DFT results

As measured, RhIn (Pm-3m) has a volume of 16.32 Å³/atom (diffraction). We ran DFT-PBEsol on CsCl-type RhIn (space group Pm-3m, No. 221) and found that its cell volume per atom is 16.2 Å3/atom. Experimentally, ScS (Fm-3m) at ambient pressure has a volume of 17.23 Å³/atom (diffraction). We ran DFT (LDA) on NaCl-type ScS (at 2 gigapascals) and found that its cell volume per atom is 16.3 Å3/atom.